Calculated properties

formula & symmetry & case & method & remark & result & experiment \\
\hline
Ba$_2$ZrPbO$_6$ & P4/mmm & - & DFT (PBE) & - & ΔE$_f$ -2.50 eV atom⁻¹ & - \\
Zr$_2$N$_2$S & P6$_3$/mmc & - & DFT-LDA & without LO-TO splitting & highest optical phonon frequency at Γ 642 cm-1 & - \\
NbAs & I41md & -1.2% biaxial strain in the (001) plane & DFT (PBEsol) & - & E$_{strain}$ 4.276 meV/atom; half-trace of the in-plane stress tensor (compression negative) -3.571 GPa & - \\
GaScAl$_2$O$_6$ & R3 & (0001)-plane biaxial strain: -0.75% & DFT (PBEsol) & - & unit-cell parameter a 4.948 Å; c 13.43 Å; theoretical density 4.630 g/cc; mean NN distance 1.905 Å; shortest Al nearest-neighbour distance 1.877 Å; longest Al bond length in the first coordination shell 2.001 Å & - \\
ordered Sc$_{0.75}$Ga$_{0.25}$N & C2/c & - & HSE06 hybrid DFT & - & calculated bandgap energy 1.82 eV & - \\
InGa$_4$AlP$_6$ & R3 & (0001)-plane biaxial strain: +1% & DFT (PBEsol) & - & ε$_{zz}$ (z normal to the (0001) plane) -0.427 % & - \\
ordered CuBr$_{0.5}$I$_{0.5}$ & P3m1 & - & PBE+D3(BJ) & doubtful: it includes the strain energy of another functional's geometry & ΔE$_f$ -0.29 eV atom⁻¹ & - \\
zirconium dioxide & Pbcn & - & rigid-ion Morse (force field) & - & atomic volume 12.6 Å^3/atom & ZrO2 (P21/c): volume 11.74 Å³/atom (diffraction) \\
ordered AlP$_{0.5}$Sb$_{0.5}$ & R3m & +1% biaxial strain in (0001), no Poisson relaxation & DFT (PBE) & - & lowest Γ-point phonon frequency excluding acoustic modes (imaginary reported as negative) 76.36 cm-1 & - \\
PtSn4 & P4/nbm & on the lattice of PtPb4 & DFT (PBEsol) & - & mean NN distance 2.871 Å; ⟨d$_{NN}$⟩ (Sn site, 13-fold coordination) 3.433 Å & - \\
Ba$_4$AlFeNb$_2$O$_{12}$ & Amm2 & under uniaxial strain of +3% in the [010] direction & HSE06 hybrid DFT & - & maximum site-projected spin moment 4.195 Bohr magnetons & - \\
Mn2SeSO8 & Amm2 & +1% biaxial strain in the (001) plane & r2SCAN meta-GGA & - & longest Se bond length in the first coordination shell 1.675 Å; ε$_{zz}$ (z normal to the (001) plane) -0.879 % & - \\
Li$_6$GeWS$_8$ & P$\bar{4}$2m & - & DFT (PBEsol) & - & ΔE$_f$ -0.87 eV atom⁻¹ & - \\
1T-HfS2 & P-3m1 & - & r2SCAN meta-GGA & - & calculated bandgap energy 1.35 eV & band gap 2.0 eV (indirect) \\
InGaAs2 & R-3m & on the lattice of InGaSb2 & r2SCAN meta-GGA & - & DOS within ~0.2 eV of E$_F$ 0.694 states/eV per atom & - \\
ZrCoAs & P$\bar{4}$2m & - & HSEsol & - & calculated bandgap energy 0.00 eV & - \\
ordered CsGeCl$_{1.5}$Br$_{1.5}$ & Cm & external pressure of 0.5 GPa & DFT (PBEsol) & - & longest Br bond length in the first coordination shell 2.700 Å; ΔV/V$_0$ -2.861 % & - \\
Ge$_2$N$_2$O & Cmc2$_1$ & (010)-plane biaxial strain: -3% & HSEsol & - & calculated bandgap energy 4.27 eV & - \\
ordered Hf$_{0.5}$Ti$_{0.5}$O$_2$ & Pmc2$_1$ & (100)-plane biaxial strain: +0.75% & DFT (PBEsol) & - & static relative permittivity 15.5 & unstrained Hf0.5Ti0.5O2 (phase not stated): static permittivity 34.6 (ceramic, furnace-cooled (low) form) \\
CrB-type yttrium monosilicide & - & (100)-plane biaxial strain: -1.2% & DFT-LDA & - & DOS within ~0.2 eV of E$_F$ 0.528 states/eV per atom; Fermi velocity averaged over the Fermi surface 4.333 10⁵ m/s & - \\
calcium hexaboride & Pm$\bar{3}$m & - & PBEsol+SOC & doubtful: differences from other cells or methods may come from unequal k-meshes, smearings or other settings; without LO-TO splitting & highest optical phonon frequency at Γ 1278 cm-1 & highest zone-centre phonon 1279 cm⁻¹ (powder, Raman at ambient pressure) \\
thallium arsenic selenide & R3m & - & MS2 & - & calculated lowest direct bandgap 0.628 eV & band gap 1.3 eV \\
NbPt$_2$S$_2$Te$_4$ & P3m1 & +2% biaxial strain in (0001), no Poisson relaxation & DFT (PBEsol) & - & DOS within ~0.2 eV of E$_F$ 0.597 states/eV per atom & - \\
Mn2Ni2SiGe & Pmc21 & - & DFT (PBE) & - & magnetic moment per atom 0.96 μB per atom & - \\
ellisite (Tl$_3$AsS$_3$) & - & external pressure of 2 GPa & HSE06@PBE & - & calculated lowest direct bandgap 1.290 eV & - \\
2H-zinc sulphide & - & - & DFT (PBE) & - & elastic stiffness constant C$_{33}$ 133.4 GPa; elastic stiffness constant C$_{44}$ 27.53 GPa; Poisson's ratio ν$_H$ in the Hill approximation 0.296; v$_L$ (polycrystal) 5.293 km/s; transverse wave speed c$_T$ in a polycrystalline solid 2.847 km/s; θ$_D$ from elastic constants 347.3 K & C33 140 GPa (single crystal, ultrasonic), C44 29 GPa (single crystal, ultrasonic), Poisson's ratio 0.31 (single crystal); ZnS (phase not stated): Debye temperature 315 K (calorimetric, low-temperature limit); ZnS (sphalerite, F-43m): longitudinal speed of sound 5.31 km/s (mean value for mineral), transverse speed of sound 2.56 km/s \\
titanium dioxide & P3$_1$21 & - & DFT (PBEsol) & - & ΔE$_f$ -3.04 eV atom⁻¹ & TiO2 (phase not stated): formation enthalpy -939.7 kJ/mol, or -3.246 eV/atom (298.15 K) \\
Mo$_2$Ru$_3$Co & Cm & - & SevenNet-l3i5 (machine-learned potential) & - & polycrystalline shear modulus in the Voigt-Reuss-Hill approximation 56.20 GPa; VRH Young's modulus 157.9 GPa; Poisson's ratio ν$_H$ in the Hill approximation 0.405; v$_L$ (polycrystal) 5.690 km/s; transverse wave speed c$_T$ in a polycrystalline solid 2.277 km/s; θ$_D$ from elastic constants 317.5 K & - \\
TiNbCo$_6$ & P4/mmm & under uniaxial strain of -1% in the [001] direction & SevenNet-0 (machine-learned potential) & - & atomic volume 11.8 Å^3/atom & - \\
ordered Zr$_{1.5}$Ti$_{0.5}$O$_3$Se & Pm & - & r2SCAN meta-GGA & - & shortest Ti nearest-neighbour distance 1.906 Å; longest Ti bond length in the first coordination shell 2.068 Å & - \\
Pd3ZnO4 & Pm-3n & - & SevenNet-0 (machine-learned potential) & - & atomic volume 12.0 Å^3/atom & - \\
RbLiCuBr4 & I-4m2 & - & DFT (PBEsol) & - & DOS within ~0.2 eV of E$_F$ 0.399 states/eV per atom & - \\